Computed values

FrGaO2 (space group No. 122) was studied in HSE, where its calculated band gap equals 4.50 eV. Within HSE, ordered Cd0.5Zn0.5S0.75Se0.25 (space group No. 6) (in the Mg2Zn2S3Se lattice) is found to have a calculated band gap of 2.58 eV. Within B1WC, ordered Ba0.5Ca0.5Mg2SbBi (space group No. 8) is found to have a calculated band gap of 1.42 eV. Hf3RuCN3 (space group No. 221) (in the Hf3ZrCN3 lattice) was studied in r²SCAN, where its calculated band gap equals 0.00 eV. Within rMS-RPBEl, L12 NbRu3 ((111) in-plane biaxial strain of -0.8%) is found to have a calculated band gap of 0.00 eV. Measurements on unstrained NbRu3 (phase not stated) find a band gap of 0 eV (a metal, no gap). Within HSE, ordered Cs0.25Rb0.75HSe (space group No. 1) (under uniaxial strain of -2% in the [100] direction) is found to have a calculated band gap of 3.64 eV. Within SCAN+rVV10, Rh2CdIn (space group No. 123) is found to have a calculated band gap of 0.00 eV. AlTe (space group No. 166) ((0001) in-plane biaxial strain of -1.5%) was studied in GW (G₀W₀@PBEsol), where its calculated band gap equals 1.69 eV. Within MS2, BaSr2Zn (space group No. 99) is found to have a calculated band gap of 0.00 eV. CuAlSTe (space group Cc) (+3% biaxial strain in the (001) plane, other dimensions held) was studied in GGA-PBEsol, where its calculated band gap equals 1.00 eV. MgSO4 (space group No. 216) was studied in HSE, where its calculated band gap equals 7.11 eV. Within TM, RbCdIrBr4Cl2 (space group C2) is found to have a calculated band gap of 2.06 eV. Within r2SCAN+D3(BJ), SbBr3 (space group P-1) (at 4 GPa) is found to have a calculated band gap of 2.26 eV. CdPdNiIn (space group No. 216) was studied in HSE, where its calculated band gap equals 0.00 eV. Within HSEsol, MnCo (space group No. 51) ((001) in-plane biaxial strain of +1%) is found to have a calculated band gap of 0.00 eV. Within HSE, ordered Ge2.5Sn1.5C3 (space group No. 8) is found to have a calculated band gap of 0.00 eV. ordered Cs0.5K0.5SbS0.5Se1.5 (space group No. 1) (-2.25% biaxial strain parallel to (001), zero out-of-plane strain) was studied in HSE, where its calculated band gap equals 2.25 eV. Within rev-vdW-DF2, W3S5Te (space group Cm) is found to have a calculated band gap of 0.81 eV. Within HISS+SOC, Mg2Cd3HgS6 (space group No. 156) is found to have a calculated band gap of 2.30 eV. AlB2-type VB2 was studied in GW (G₀W₀@PBEsol), where its calculated band gap equals 0.00 eV. As measured, VB2 (P6/mmm) has a band gap of 0 eV (a metal, no gap). Within GGA-PBEsol, In2SnS5 (space group No. 1) is found to have a calculated band gap of 1.33 eV. Within HSE, ordered Mg0.5Cd0.5SiS3 (space group No. 146) is found to have a calculated band gap of 2.35 eV. Within HSEsol, ZrTe2 (space group No. 166) (at 4.5 gigapascals) is found to have a calculated band gap of 0.00 eV. ordered MgSn0.5Ge0.5S3 (space group No. 146) was studied in DD-PBE0, where its calculated band gap equals 1.91 eV.